Simulation summary

PBE predicts that neutral V_Ni in NiFe [R-3m, No. 166] (32-atom cell, Ni-rich) (remark: doubtful: it includes the strain energy of another functional's geometry) has a formation energy of 2.0 eV. PBE predicts that diamond-cubic Ge [Fd-3m] has an atomic volume of 24 A^3/atom. When it is measured, the volume is 22.63 Å³/atom (diffraction).